With r2SCAN meta-GGA, we obtain for ZnS in P3m1, No. 156 a cell volume per atom of 20 Å3/atom. In experiments on ZnS (16-layer polytype, P63mc), the volume is 19.78 Å³/atom (diffraction). Calculations on LiLa2NbO6 in P21/c, No. 14 (uniaxially strained by -0.5% along [001]) with PET-MAD-S 1.6+D3(BJ) (machine-learned potential) yield a cell volume per atom of 13 Å3/atom. Calculations on C2H6Se6 in P21/c with PET-OMAD-S+D3(BJ) (machine-learned potential) yield a cell volume per atom of 15 Å3/atom. Calculations on ordered In0.25Ga0.75P in P3m1, No. 156 (-3% equibiaxial strain in (10-10)) with rev-vdW-DF2 yield a cell volume per atom of 21 Å3/atom. With MS-PBEl, we obtain for HfZr7C4As in R3m, No. 160 a cell volume per atom of 18 Å3/atom. Calculations on Al2NP in R3m, No. 160 (at a pressure of 8 GPa) with PET-OMat-S (machine-learned potential) yield a cell volume per atom of 14 Å3/atom. With GGA-PBEsol, we obtain for RuNi3Al4 in P4/mmm a cell volume per atom of 12 Å3/atom. With MACE-MPA-0 (machine-learned potential), we obtain for ordered Hg0.8Zn0.2Se0.4Te0.6 in R3m, No. 160 a cell volume per atom of 33 Å3/atom. Calculations on V4Co5Bi5 in I-4, No. 82 with PET-OMat-S (machine-learned potential) yield a cell volume per atom of 19 Å3/atom. With PET-OMat-S (machine-learned potential), we obtain for BaPdRhGe2 in F222, No. 22 (at a pressure of 0.5 GPa) (remark: doubtful: it relaxed to a cell whose proportions differ from the given one's by over 8%) a cell volume per atom of 22 Å3/atom. Calculations on ordered Rb0.5Na0.5PbBi in P3m1, No. 156 with r2SCAN+SOC yield a cell volume per atom of 39 Å3/atom. Calculations on NaAgBaFeV2O8 in P3m1 (+2% biaxial strain in the (0001) plane) with PET-OMAD-S (machine-learned potential) yield a cell volume per atom of 13 Å3/atom.